r2SCAN gives intermetallic Ti5Ni6Al (Immm, orthorhombic) a magnetization M of 0.0 μB/atom.
r2SCAN predicts that D03 YMg3 (Fm-3m, cubic) has a compression modulus of 43 GPa.
r2SCAN predicts that RhPt3Ga (Cmcm) has a Ga 4p PDOS per atom integrated over occupied states of 2.2 and an occupied Ga 4p band centre relative to E_F of -4.79 eV.
r²SCAN+rVV10 gives C5H4CuO4 (P41212) a maximum sphere-projected spin moment of 0.67 Bohr magnetons, an average spin splitting in the highest 1 eV of occupied states of 0.006 eV, a mean spin-splitting energy over the first 1 eV of the unoccupied bands of 0.00 eV and a relative energy of the lowest-lying non-altermagnetic spin structure (lowest altermagnet taken as zero) of 0.0 meV per magnetic atom.
r²SCAN+rVV10 gives yttrium indium hafnium selenide (Y3In3HfSe8) (R-3m, rhombohedral) a V_zz(Y) of 1.54 ×10²¹ V/m², an Y quadrupolar asymmetry parameter η_Q of 0.55, a V_zz(In) of -2.77 ×10²¹ V/m², an In quadrupolar asymmetry parameter η_Q of 0.15, a magnitude of e²qQ/h at the In site of 51.6 MHz and a highest In NQR frequency of 8.59 MHz.
r²SCAN+rVV10 predicts that Cs2ZnGeTe4 (I-42m) has a m_h (∥ ab) of 0.77 m0 and a hole mass parallel to the c-axis of 0.84 m0.
r²SCAN+rVV10 gives lead uranium tin sulfide (PbUSn2S6) (R3, rhombohedral) an E_above_hull of 153 meV per atom, an E_coh per atom of 4.24 eV/atom, a ρ of 5.51 g/cm3 and a spin-orbit-corrected formation energy per atom of -0.778 eV/atom.
r²SCAN+rVV10 gives ruthenium(III) bromide (Pmmn, orthorhombic) a shear modulus of 10.1 GPa, a modulus of elasticity in tension of 25.7 GPa, a lateral contraction ratio ν of 0.28, a ρ of 5.35 g/cm3, a bulk modulus B of 16.6 GPa and a universal anisotropy index A^U of 4.3. Experiment gives it a density of 5.42 g/cm³ (single crystal, directly measured density) and a bulk modulus of 14 GPa (beta, chain structure with Ru-Ru dimers, 300 K, high-pressure synchrotron powder XRD).
r2SCAN gives TiTaSbO6 (P-31c, trigonal) a magnitude of e²qQ/h at the Ta site of 837 MHz, a highest Ta NQR frequency of 179 MHz, a V_zz(Sb) of -2.34 ×10²¹ V/m², a Sb quadrupolar asymmetry parameter η_Q of 0.00, a magnitude of e²qQ/h at the Sb site of 30.8 MHz and a highest Sb NQR frequency of 9.23 MHz.
r2SCAN predicts that intermetallic HfCoRuGa (F-43m, cubic) has a first-neighbor distance r(Co–Ga) of 2.65 Å, a first-neighbor distance r(Hf–Co) of 2.65 Å and a first-neighbor distance r(Hf–Ru) of 2.65 Å.
r²SCAN+rVV10 shifted to the HSE06 gap predicts that ZnTeI (C2/m) has a calculated E_onset − E_g of 0.78 eV, a photon energy at which the direct absorption coefficient reaches 10 μm⁻¹ of 3.29 eV, a direct-transition absorption coefficient α(589 nm) of 0.039 per μm and an ideal solar conversion efficiency of a 0.5 micron thick PV cell without phonon-assisted absorption of 8.5 %.
r²SCAN+rVV10 shifted to the HSE06 gap predicts that Ag(NH3)2F·2NH3 (Pnna, orthorhombic) has a long-wavelength refractive index of 1.61, an ε_inf of 2.58, an index of refraction at 589 nm of 1.63, a birefringence in the long-wavelength limit of 0.058, a birefringence (λ = 589 nm) of 0.073 and an Abbe number of 37.
r2SCAN gives calcium copper indium silicide (Ca3CuIn3Si2) (P-62m, hexagonal) a shear modulus of 42.7 GPa, a modulus of elasticity in tension of 103 GPa, a lateral contraction ratio ν of 0.21, a ρ of 4.81 g/cm3, a bulk modulus B of 58.7 GPa and a universal anisotropy index A^U of 0.08.
r2SCAN gives Pd13Si2 (P-1) an elastic stiffness C24 of -11.8 GPa, an elastic stiffness C25 of 8.1 GPa, an elastic stiffness C26 of 13.6 GPa, an elastic stiffness C34 of -14.0 GPa, an elastic stiffness C35 of -9.3 GPa and an elastic stiffness C36 of 13.8 GPa.
r2SCAN gives scandium aluminum arsenide (Sc6AlAs2) (P-62m, hexagonal) an As 4p PDOS per atom integrated over occupied states of 4.1 and an occupied As 4p band centre relative to E_F of -3.68 eV.
r2SCAN predicts that La8AgSn2 (C2/m) has an E_form of -0.4 eV/atom.
r²SCAN+rVV10 predicts that barium thioaluminate (P4/nbm, tetragonal) has an E_above_hull of 6 meV per atom, an E_coh per atom of 4.88 eV/atom and a ρ of 3.01 g/cm3.
r²SCAN+rVV10 gives La3As2Se (Immm, orthorhombic) a compression modulus of 74 GPa.
r2SCAN gives intermetallic Na3Tl5 (I4/mmm, tetragonal) an average QTAIM atomic volume of Na of 10.8 Å³ and an average QTAIM atomic volume of Tl of 37.9 Å³.
r2SCAN gives hafnium titanium carbide (Hf4TiC5) (I4/m, tetragonal) a 400–700 nm absorption cross section per volume of a sphere in water in the small-particle limit of 15 μm²/μm³ and a 700–1350 nm absorption cross section per volume of a sphere in water in the small-particle limit of 6.7 μm²/μm³.
r²SCAN+rVV10 predicts that Th4Si2AsSe (I4/mmm, tetragonal) has a plasma frequency of 4.26 eV, a Fermi velocity v_F (rms) of 5.84 ×10⁵ m/s, a resistivity–mean free path product (ρλ) of 16.2 ×10⁻¹⁶ Ω m², a ħω_p,min of 4.25 eV, a largest principal value of ω_p of 4.27 eV and a product of bulk resistivity and mean free path (ρ_0λ) along the optimal axis of 15.8 ×10⁻¹⁶ Ω m².
r²SCAN + spin-orbit coupling gives zinc molybdenum oxide (Zn2Mo3O8) (P6_3mc, hexagonal) a r²SCAN bandgap including SOC of 1.91 eV. Measurements on it find a band gap of 1.75 eV (polar hexagonal A2Mo3O8 (kamiokite type), single crystal, optical transmittance).
r2SCAN gives LaZrS3 (Cmcm) a real dielectric function ε_1(633 nm) of 3.2 and an imaginary dielectric function ε_2(633 nm) of 3.5.
r²SCAN+U gives CrRhSnO6 (P42nm) a first-neighbor distance r(Cr–O) of 1.93 Å, a first-neighbor distance r(Rh–O) of 1.95 Å and a first-neighbor distance r(Sn–O) of 2.03 Å.